Calculated properties

PBE+U predicts that AgNiVO4 in Pnma has a volume of 12.2 Å³ per atom.
PET-OMat-S (machine-learned potential) gives TaZrN2 in P-3m1, #164 a lowest optical phonon at the zone centre (negative if imaginary) of 120.4 cm⁻¹.
DFT-r2SCAN gives WS2 in P6_3/mmc, #194 a theoretical smallest direct gap of 1.959 eV. Experiment gives it a smallest direct gap of 2.0 eV (300 K, A exciton transition energy, exciton binding not added).
WC predicts that AlGaNP in Pmm2, #25 (remark: doubtful: it includes the strain energy of another functional's geometry) has a formation energy of -0.58 eV per atom.
HSE06@PBE gives Al3B5N8 in Pmm2, #25 (under 2 GPa) a theoretical smallest direct gap of 4.936 eV.
HSE06@PBE gives GeSi2O6 in C2, #5 (+2% biaxial (001) strain at constant perpendicular cell length) a theoretical band gap of 6.61 eV.
PET-OMat-S (machine-learned potential) gives AuAgSr2Sb2 in P-6m2, #187 (remark: without LO-TO splitting) a highest zone-center phonon frequency of 153 cm⁻¹.
PBE+U gives Cu9EuMg2 in P6_3/mmc, #194 a volume of 15.3 Å³ per atom.
DFT-PBEsol gives TaScO4 in P-4m2, #115 a hole mass (harmonic mean over directions) of 1.201 m_e.
rVV10 predicts that HfSnS2Se2 in P3m1 has a shear modulus (Hill average) of 20.64 GPa, a Young's modulus (Hill average) of 52.00 GPa, an elastic constant C11 of 114.7 GPa, an elastic constant C12 of 28.32 GPa and an elastic constant C13 of 12.94 GPa.
DFT-PBEsol predicts that ZnMgTe2 in P-4m2, #115 has a formation energy of -0.59 eV per atom.
DFT-PBE predicts that TcOsO6 in P4/mmm, #123 (+1% uniaxial deformation along [001]) has a theoretical band gap of 0.00 eV.
DFT (LDA) predicts that ZrPbO3 in P4mm, #99 ((001) in-plane biaxial strain of -0.75%) has a volume of 13.9 Å³ per atom. Measurements on unstrained ZrPbO3 (Pbam) find a volume of 14.27 Å³/atom (100 K, diffraction).
MACE-MPA-0+D3(BJ) (machine-learned potential) gives CdS in P6_3/mmc, #194 (+1% uniaxial deformation along [11-20]) a volume of 20.2 Å³ per atom. Experimentally, unstrained CdS (F-43m) has a volume of 24.81 Å³/atom (diffraction).
PET-OMAD-S (machine-learned potential) gives InTaC2 in P63mc a bulk modulus of 148 GPa.
rev-vdW-DF2 predicts that NbSi3C3Sn in P3m1, #156 has a formation energy of 0.07 eV per atom.
PBE+U gives NiGd2As2 in P6_3/mmc, #194 a lattice constant a of 4.127 Å and a lattice constant c of 14.59 Å.
MACE-MPA-0 (machine-learned potential) predicts that NiMnO2 in I4_1/amd, #141 has a volume of 10.6 Å³ per atom.
PET-OMAD-S (machine-learned potential) gives Cd4SeTe3 in P3m1 (-2% biaxial strain in the (0001) plane) an energy relative to the unstrained cell of 6.045 meV/atom and a mean in-plane stress, positive in tension of -1.508 GPa.
DFT-PBEsol predicts that CsGaOSe in Pmm2 (at 1.5 GPa) has a volume of 24.1 Å³ per atom.
SevenNet-0 (machine-learned potential) gives Ge3Sn3N8 in P-6 a formation energy of 0.10 eV per atom.
GFN1-xTB (tight binding) predicts that In2Ga4AlP7 in Imm2 has a volume of 23.1 Å³ per atom.
PW91 gives In2PAs in R3m, #160 a formation energy of -0.25 eV per atom.
DFT-PBEsol gives GaIn2PAs2 in Cm, #8 (remark: doubtful: the gap is so narrow that the bands may be crossed or inverted) a theoretical band gap of 0.11 eV.